Computed values

ordered In$_{2.5}$Ga$_{0.5}$S$_{4}$ [I$\bar{4}$], uniaxially strained by +2% along [110] by r²SCAN+D3(BJ)-ATM → theoretical band gap 0.00 eV
In$_{2}$BiP [P$\bar{4}$m2] by BLYP → theoretical band gap 0.00 eV
Cd$_{2}$ZnSe$_{3}$ [I$\bar{4}$m2] by PBEsol+D3(BJ) → theoretical band gap 0.56 eV [measured: Cd2ZnSe3 (alloy, P63mc): band gap = 1.99 eV (295 K, photoluminescence)]
LiLuC$_{2}$O$_{6}$ [R$\bar{3}$], uniaxially strained by +0.8% along [0001] by r²SCAN+D4 → theoretical band gap 5.21 eV
Ba$_{3}$Ca$_{3}$Bi$_{2}$SbH$_{3}$ [R32], pressure: 2 GPa by DFT-PBEsol → theoretical band gap 0.47 eV
Re$_{2}$MoS$_{5}$Se [Cm] by HISS → theoretical band gap 1.04 eV
AlGa3AsSb3 [Pmm2] by DFT-PBEsol → theoretical band gap 0.20 eV
Sr$_{2}$WO$_{5}$ [C2/c], -1.2% isotropic strain within the (001) plane by DSH → theoretical band gap 5.18 eV [measured: unstrained Sr2WO5 (Pna21): band gap = 4.0 eV (powder, UV-vis diffuse reflectance)]
AlCl3 [R-3, No. 148], 3 GPa by rev-vdW-DF2 → theoretical band gap 5.17 eV
AgAu$_{2}$PS$_{4}$ [I$\bar{4}$2m] by hybrid DFT (HSE06) → theoretical band gap 1.24 eV
PbGeO$_{4}$ [Pnc2] by v2-sregTM → theoretical band gap 0.46 eV
TiMo$_{3}$S$_{2}$Se$_{6}$ [P3m1], -4.5% isotropic strain within the (0001) plane by r²SCAN+rVV10 → theoretical band gap 0.00 eV
Cs$_{2}$LiYI$_{6}$ [Fm$\bar{3}$m] by WC → theoretical band gap 2.84 eV
Pb$_{3}$ZnTe$_{4}$ [C2/m] by DFT-PBEsol → theoretical band gap 0.00 eV
ordered Mg$_{0.5}$Cd$_{0.5}$Te [P$\bar{4}$m2], +3% isotropic strain within the (001) plane by PBEsol0 → theoretical band gap 2.62 eV
CsAgPbF$_{6}$ [P312] by CAM-B3LYP → theoretical band gap 6.21 eV
CaBi$_{2}$HfO$_{6}$ [R3], pressure: 6 GPa by hybrid DFT (HSE06) → theoretical band gap 4.19 eV
CoPtSi [F-43m] by DFT (r2SCAN) → theoretical band gap 0.00 eV
Ta3W5 [Im-3m] by rMS-RPBEl → theoretical band gap 0.00 eV
rocksaline MgMoN$_{2}$ by r²SCAN+D3(BJ) → theoretical band gap 0.87 eV
MoSeTe [P$\bar{3}$m1] by MGGAC → theoretical band gap 0.00 eV
cubic CdS [F$\bar{4}$3m], uniaxially strained by +0.5% along [001] by r²SCAN50 → theoretical band gap 4.58 eV [measured: unstrained CdS (cubic, F-43m): band gap = 2.5 eV (direct)]
TaRh$_{2}$Zn [Fm$\bar{3}$m] by hybrid DFT (HSE06) → theoretical band gap 0.00 eV
Mg3NF3 [Pm-3m] by optPBE-vdW → theoretical band gap 3.71 eV